Formula, Symmetry, Case, observed, Functional, Remark, Result
MoReS4, P-6m2, -, -, PBE+D3(BJ), -, lattice constant a 3.143 Å; lattice constant c 11.93 Å; density 6.673 g/cm³; mean distance to the nearest neighbour 2.398 Å; shortest distance from Mo to its first shell of neighbours 2.400 Å; longest distance from Mo to its first shell of neighbours 2.400 Å
NbCr2RuCN, Pm, -1% biaxial strain in the (001) plane, -, DFT-PBE, -, computed band gap 0.00 eV
InAuSb2, P-4m2, on the lattice of InGaSb2, -, PET-MAD-S 1.6 (machine-learned potential), -, elastic constant C44 7.10 GPa; Poisson's ratio (Hill average) 0.470; longitudinal speed of sound in a polycrystal 2.739 km/s; transverse speed of sound in a polycrystal 0.653 km/s; elastic Debye temperature 69.99 K
InGaPAs, Pmm2, "+1.5% biaxial strain in the (001) plane, other dimensions held", -, DFT-PBE, -, mean distance to the nearest neighbour 2.512 Å; shortest distance from In to its first shell of neighbours 2.595 Å; longest distance from In to its first shell of neighbours 2.657 Å
h-tungstia, P6/mmm, -, "WO3 (P21/c): smallest direct gap = 3.5 eV (direct optical gap, photoelectrochemical)", HSE06@PBE, -, computed smallest direct gap 2.965 eV
AlAg, Pm-3m, -, -, DFT (r2SCAN), -, density of states within about 0.2 eV of the Fermi level 0.422 states/eV per atom; mean Fermi velocity 8.681 10⁵ m/s
CuPt-ordered In0.5Ga0.5As, -, -1% biaxial strain in the (0001) plane, -, PET-OMAD-S (machine-learned potential), -, "energy relative to the unstrained cell 2.018 meV/atom; mean in-plane stress, positive in tension -1.250 GPa"
tetragonal perovskite lead(II) titanate, -, -1.2% biaxial strain in the (110) plane, unstrained PbTiO3 (P4mm): volume = 12.63 Å³/atom (diffraction), PET-MAD-S 1.6 (machine-learned potential), doubtful: it relaxed to a cell whose proportions differ from the given one's by over 8%, volume 12.8 Å³/atom
GeSi5, P3m1, at 2 GPa, -, PBEsol0, -, computed smallest direct gap 2.891 eV
VWO5, Amm2, -, -, DFT-PBEsol, -, density of states within about 0.2 eV of the Fermi level 0.377 states/eV per atom; spin polarisation near the Fermi level 65.69 %; largest spin moment on one atom 0.531 μB
Sn2SSe3, -, sheet, -, HSEsol, doubtful, electron affinity 5.10 eV
8H-zinc monosulfide, -, +0.75% uniaxial strain along [0001], "unstrained ZnS (8H, P63mc): a = 3.82, c = 24.96 Å; unstrained ZnS (wurtzite, P63mc): density = 4.087 g/cm³ (298 K, artificial, 0.15% Fe total impurity)", DFT-PBE, -, lattice constant a 3.839 Å; lattice constant c 25.34 Å; density 4.003 g/cm³; mean distance to the nearest neighbour 2.357 Å; shortest distance from S to its first shell of neighbours 2.357 Å; longest distance from S to its first shell of neighbours 2.368 Å
RuCoNiSi6, P3m1, +0.75% biaxial strain in the (0001) plane, -, DFT (LDA), -, density of states within about 0.2 eV of the Fermi level 0.384 states/eV per atom
Mn5B2As, I4/mcm, -, -, DFT-PBE, -, formation energy -0.31 eV/atom
Co2Ag2In3Al3, Pm, "-4.5% biaxial strain in the (001) plane, other dimensions held", -, DFT-PBEsol, -, "mean in-plane stress, positive in tension -14.23 GPa"
CdZnSc4O8, F-43m, +3% shear strain between [110] and [001], -, DFT (r2SCAN), -, computed smallest direct gap 3.556 eV